* MoZrTi₂Te₈ (P2/m, No. 10): r2SCAN+rVV10 (remark: doubtful) formation energy -0.70 eV/atom
* PbGeBr4 (P2/m): r2SCAN+rVV10 formation energy -0.98 eV/atom
* Ni₃Ti (Pmmn, No. 59): LDA (remark: doubtful: it includes the strain energy of another functional's geometry) formation energy -0.47 eV/atom; vs experiment: Ni3Ti (P63/mmc): formation enthalpy = -168.8 kJ/mol (298 K, direct synthesis calorimetry)
* GaNi₂Fe (P4/mmm, No. 123): LDA formation energy -0.21 eV/atom
* CrCo₂S₄ (I-42m, No. 121): r2SCAN+rVV10 (remark: doubtful) formation energy -0.55 eV/atom
* Au3Cu2 (R-3m): r2SCAN formation energy 0.01 eV/atom
* SnHgCu₂S₂Te₂ (Fmm2, No. 42): optB88-vdW (remark: doubtful: it includes the strain energy of another functional's geometry) formation energy -0.22 eV/atom
* Ga5Al3As8 (R3m), R3m order with 38% unlike pairs: PBEsol formation energy -0.36 eV/atom
* Zn₅MgSe₄Te₂ (P31m, No. 157): r2SCAN+D3(BJ) (remark: doubtful: it includes the strain energy of another functional's geometry) formation energy -0.82 eV/atom
* Ru₃MoTi₄ (P4/mmm, No. 123): WC (remark: doubtful: it includes the strain energy of another functional's geometry) formation energy -0.61 eV/atom
* Sn₆AgCu₂ (C2/m, No. 12): SevenNet-l3i5 (machine-learned potential) formation energy 0.06 eV/atom
* Mg₃Au₂ (R-3m, No. 166): vdW-DF-cx (remark: doubtful: it includes the strain energy of another functional's geometry) formation energy -0.26 eV/atom
* ordered CdSe₀.₅Te₀.₅ (Pmmn, No. 59): HSE06 (remark: doubtful: it includes the strain energy of another functional's geometry) formation energy -0.47 eV/atom
* IrBa (Pnma, No. 62): SCAN (remark: doubtful: it includes the strain energy of another functional's geometry) formation energy -0.31 eV/atom
* Ag3Cd2BiO6 (C2/m): HSE06 formation energy -0.66 eV/atom
* AgCoW₂ (Pmm2, No. 25): SevenNet-l3i5 (machine-learned potential) formation energy 0.55 eV/atom
* WPBi (I4/mmm, No. 139): r2SCAN+rVV10 formation energy 0.00 eV/atom
* Nb₂Mg₄O₉ (P321, No. 150), P321 atomic arrangement with 8% mixed pairs: r2SCAN formation energy -2.93 eV/atom; vs experiment: Nb2Mg4O9 (P-3c1): formation enthalpy = -4424 kJ/mol (powder, DSC heat of reaction of MgO with Nb2O5)
* TaMoCo6 (P-6m2): PBEsol formation energy -0.19 eV/atom
* Au₅Ti₃ (P4/mmm, No. 123): BEEF-vdW formation energy -0.33 eV/atom
* Al₆MnCa (P4/mmm, No. 123): MACE-MPA-0 (machine-learned potential) (remark: doubtful: it relaxed to a cell whose proportions differ from the given one's by over 8%) formation energy -0.14 eV/atom
* AlZr₄ (I4/mmm, No. 139): PBEsol formation energy -0.16 eV/atom
* Mn2InN (P63/mmc): HSE06 (remark: not the ground state; doubtful: it includes the strain energy of another functional's geometry) formation energy 0.25 eV/atom
* CuRh₂Hf (P4/mmm, No. 123): PET-MAD-S 1.6 (machine-learned potential) formation energy -0.73 eV/atom
* In₃As₂Sb (Immm, No. 71): PBEsol formation energy -0.03 eV/atom
* CuAlSe₂ (copper aluminum selenide) (R3m, No. 160): GAM (remark: doubtful: it includes the strain energy of another functional's geometry) formation energy -0.11 eV/atom
* W₃TiS₇Te (P3m1, No. 156): rVV10 formation energy -0.85 eV/atom
* Hg₂PdCs₂Cl₈ (C2/m, No. 12): LDA (remark: doubtful: it includes the strain energy of another functional's geometry) formation energy -1.25 eV/atom
* Pt₄LaBa (F-43m, No. 216): MACE-MPA-0 (machine-learned potential) formation energy -0.89 eV/atom
* Ga₂BaB₂O₇ (R32, No. 155): MACE-MPA-0 (machine-learned potential) formation energy -2.49 eV/atom
* antiperovskite SnCa₃O (Pm-3m, No. 221): r2SCAN formation energy -1.82 eV/atom
* SiCAs₂ (Pmn2₁, No. 31): LDA (remark: doubtful: it includes the strain energy of another functional's geometry) formation energy 0.57 eV/atom